formula, symmetry, system, functional, remark, result, experimental value
CH4N2S, P21/c, 4 GPa, HSE06+D3, doubtful, average electron effective mass 1.35 m_0, -
rutile WO2, P42/mnm, "(100) biaxial strain, ε = +0.5%", OFR2, -, volume per atom 11 A^3/atom, unstrained WO2 (P21/c): volume = 11.09 Å³/atom (diffraction)
InPt2U, I4/mmm, "(001) biaxial strain, ε = +3%", PBEsol+SOC, -, electronic density of states near the Fermi level (within about 0.4 eV) 1.559 states/eV per atom; maximum site-projected spin moment 0.677 μ_B; highest atom-resolved orbital moment mL in absolute value 0.761 μ_B, -
C13H10N4Te5, C2, -, r²SCAN+D3(BJ), -, average first-shell bond length around the Te site 2.083 Å, -
MgO, I4/m, -, BEEF-vdW, -, calculated electronic band gap 3.4 eV, MgO (Fm-3m): band gap = 7.77 eV (reflectance)
fct PtFe, -, 4 GPa, PBEsol+SOC, -, magnetic moment per atom 1.6 μ_B/atom, PtFe (P4/mmm) at ambient pressure: net moment = 1.7 μB/atom
Ti8SiC3, R-3m, -, rMS-RPBEl, -, E_f -0.4 eV/atom, -
NiCuAl2, P4/mmm, "+2% biaxial strain in the (001) plane, other dimensions held", GGA-PBEsol, doubtful, direction-averaged in-plane stress σip (positive for tension) 5.847 GPa, -